Computed values

Th3As4 in Pnma, #62 was studied in HSE06, where its theoretical band gap equals 0.00 eV. As measured, Th3As4 (I-43d) has a band gap of 0.43 eV (experimental value quoted from the Gmelin handbook).
Sr6YGa(BO3)6 in R-3, #148 was studied in HSE06, where its theoretical band gap equals 6.53 eV.
AcP in P63/mmc was studied in HSE06, where its theoretical band gap equals 0.63 eV.
Within HSE06+D3, TiS2 in P63/mmc, #194 is found to have a theoretical band gap of 0.22 eV. Experimentally, TiS2 (C6 (CdI2 type), P-3m1) has an optical gap of 0.7 eV (298 K, near-stoichiometric, slightly Ti-rich).
Within HSE06, YNbCo2Sb2 in P-4m2, #115 is found to have a theoretical band gap of 1.25 eV.
Within G0W0 with spin-orbit coupling, HfTiO4 in C2/c, #15 is found to have a theoretical band gap of 5.14 eV. In the lab, HfTiO4 (orthorhombic, Pbcn) shows an optical gap of 3.42 eV (film, annealed, indirect allowed transition, XPS Hf:Ti 0.38:0.62, optical absorption).
Mg2Ga2O5 in C2/m, #12 was studied in HSE06, where its theoretical band gap equals 4.02 eV.
CdAl2SiN4 in Pnma, #62 was studied in HSE06, where its theoretical band gap equals 3.90 eV.
KMg2BiSe in P21/c was studied in HSE06, where its theoretical band gap equals 1.28 eV.
Within HSE06+D3, Bi2Sn2Se5 in P-3m1, #164 (remark: without spin-orbit coupling) is found to have a theoretical band gap of 0.38 eV.
Li3MgGe3O8 in R-3m, #166 was studied in r2SCAN, where its theoretical band gap equals 0.00 eV.
Within r2SCAN+rVV10, Cs5RbIn2Bi2As2 in C2/m, #12 is found to have a theoretical band gap of 0.67 eV.
Bi2GeSe4 in R-3m, #166 was studied in r2SCAN+D4, where its theoretical band gap equals 0.73 eV.
Ba4HfBi4 in P-43n was studied in HSE06, where its theoretical band gap equals 1.43 eV.
Within HSE06, orthopyroxene ZnSiO3 is found to have a theoretical band gap of 5.54 eV.
RuMo2Te4 in P-1, #2 was studied in r2SCAN+rVV10, where its theoretical band gap equals 0.15 eV.
Within HSE06, Li2Zn2InGaP4 in Pmm2 is found to have a theoretical band gap of 1.75 eV.
AgBe3AlO5 in R3m was studied in HSE06, where its theoretical band gap equals 3.54 eV.
Within HSE06, Sc3InTe6 in R3, #146 is found to have a theoretical band gap of 0.69 eV.
Lu5YN4 in R-3m, #166 was studied in r2SCAN, where its theoretical band gap equals 0.00 eV.
Within r2SCAN, NaCaCu2H6 in Fm-3m, #225 is found to have a theoretical band gap of 0.00 eV.
Within HSE06, Cs2CdGeSe4 in Pca21 is found to have a theoretical band gap of 2.46 eV.
CaLa(O2)2F in Pnma, #62 was studied in HSE06, where its theoretical band gap equals 4.98 eV.
Co2Ga2TiO8 in C2/m, #12 was studied in r2SCAN+U, where its theoretical band gap equals 2.45 eV.